DFT results

Q: What does r2SCAN+rVV10 give for triclinic Y2Ag2USe6 (P-1)?
A: The V/N is 26.7 Å³/atom.

Q: What does r2SCAN give for Gd3InN (Pm-3m)?
A: The V/N is 23.2 Å³/atom.
As measured, Gd3InN (Pm-3m) has a volume of 23.00 Å³/atom (diffraction).

Task: estimate the r2SCAN+U result for tetragonal Sr2NbVO6 (I4/m).
Answer: V/N 12.4 Å³/atom

Task: estimate the r2SCAN+rVV10 result for rhombohedral ordered Mg0.75Hg0.25Br2 (R-3m).
Answer: V/N 27.4 Å³/atom

Q: What does r2SCAN give for Ag7Te6F31 (P1)?
A: The V/N is 14.8 Å³/atom.

Task: estimate the r2SCAN result for orthorhombic V2Rh3Ge (Cmmm).
Answer: V/N 13.7 Å³/atom

Q: What does r2SCAN give for monoclinic La3Ag4Sn2 (C2/m)?
A: The V/N is 26.4 Å³/atom.

Q: What does r2SCAN give for tetragonal CaLa4Mg (P4/mmm)?
A: The V/N is 37.1 Å³/atom.

Q: What does r2SCAN+rVV10 give for Ba6NSe2I3 (C2/m)?
A: The V/N is 36.2 Å³/atom.

Task: estimate the r2SCAN result for Pd5Zn2 (C2/c).
Answer: V/N 14.5 Å³/atom

Q: What does r2SCAN give for cubic LiBa2PtO6 (Fm-3m)?
A: The V/N is 13.3 Å³/atom.

Task: estimate the r2SCAN+rVV10 result for monoclinic U2O3Cl4 (C2/m).
Answer: V/N 23.0 Å³/atom

Q: What does r2SCAN give for orthorhombic LaRhPd4 (Cmmm)?
A: The V/N is 18.2 Å³/atom.

Task: estimate the r2SCAN result for monoclinic BaPt3Ge2 (C2/m).
Answer: V/N 19.5 Å³/atom

Q: What does r2SCAN give for orthorhombic dipotassium monofluorophosphate (Pnma)?
A: The V/N is 16.1 Å³/atom.
As measured, it has a volume of 16.29 Å³/atom (diffraction).

Q: What does r2SCAN give for CuAuAl (C2/m)?
A: The V/N is 15.6 Å³/atom.

Task: estimate the r2SCAN result for orthorhombic MgNi6In5 (Immm).
Answer: V/N 14.9 Å³/atom

Q: What does r2SCAN give for La2Rh4Ge3 (Cmce)?
A: The V/N is 18.1 Å³/atom.

Q: What does r2SCAN give for Ba3Pd2In9 (Immm)?
A: The V/N is 27.6 Å³/atom.

Task: estimate the r2SCAN result for tetragonal Sc2TiGaN (P4/mmm).
Answer: V/N 15.7 Å³/atom

Q: What does r2SCAN give for orthorhombic Pr2Sm2O4Se3 (Amm2)?
A: The V/N is 19.9 Å³/atom.

Task: estimate the r2SCAN+rVV10 result for rhombohedral titanium(IV) selenide (R-3m).
Answer: V/N 24.2 Å³/atom
When TiSe2 (P-3m1) is measured, the volume is 21.80 Å³/atom (diffraction).

Q: What does r2SCAN give for L12 yttrium trialuminide?
A: The V/N is 19.1 Å³/atom.

Q: What does r2SCAN+rVV10 give for monoclinic Cs2GaNpBr6 (C2/m)?
A: The V/N is 38.5 Å³/atom.